Experimentally, Si (Fd-3m) has a volume of 20.02 Å³/atom (298 K, diffraction). rev-vdW-DF2 predicts that body-centered cubic Si (Im-3m) has a cell volume per atom of 15.0 Å3/atom.
r²SCAN gives SbFeO3 (R3m) (+0.75% [0001] uniaxial strain) a cell volume per atom of 13.1 Å3/atom.
PBEsol predicts that antifluorite Rb2Te (Fm-3m) has a cell volume per atom of 49.9 Å3/atom.
PET-OMat-S (machine-learned potential) gives VTa2MoSi8 (vanadium tantalum molybdenum silicide) (P4/mmm) a cell volume per atom of 14.0 Å3/atom.
In experiments on AuZn (Pm-3m), the volume is 15.58 Å³/atom (diffraction). r²SCAN predicts that CsCl-type AuZn has a cell volume per atom of 15.7 Å3/atom.
PBEsol predicts that Zn2TiSnO6 (zinc titanium tin oxide) (R3) (+1% [0001] uniaxial strain) has a cell volume per atom of 10.8 Å3/atom.
PBEsol predicts that MnRhSi (manganese rhodium silicide) (Pnma) has a cell volume per atom of 13.2 Å3/atom.
BLYP gives Pb4C3Ge (Amm2) ((010) biaxial strain, ε = -1%) a cell volume per atom of 24.4 Å3/atom.